Simulation summary

Within MS2, CSi3 (space group Cmcm) is found to have a volume of 15 Å³/atom.
F (space group R-3m, rhombohedral) (at 1 GPa) was studied in DFT-LDA (remark: doubtful: the pseudopotential, basis or grid may have caused an error), where its volume equals 11 Å³/atom.
Experiment gives unstrained NiWO4 (P2/c) a volume of 10.65 Å³/atom (diffraction). Within r²SCAN+rVV10, NiWO4 (space group P2/c, monoclinic) (-0.75% biaxial strain in the (010) plane) (remark: not the ground state) is found to have a volume of 10 Å³/atom.
Sr5CaGe2O2 (space group I4/mmm, tetragonal) was studied in MACE-MPA-0 (machine-learned potential), where its volume equals 25 Å³/atom.